As₃BIn₂ (space group P3m1), Sn dopant on a B site (SnB), ε_biaxial = +3%, strain plane (0001) in the ordered-cell basis, doping level 1/4
functional: GGA-PBE
remark: doubtful: the cells may differ in a second way, such as a distortion that only some of them made, so their differences needn't come from the stated change
lattice constant c: 10.12 Å
d_avg (doped site to nearest atom): 2.624 Å
lattice volume change on a per-atom basis: 1.211 %

β-quartz-type beryllium difluoride
functional: r2SCAN meta-GGA
remark: doubtful
lattice constant c: 5.335 Å
experimental value: a = 4.9, c = 5.38 Å (diffraction)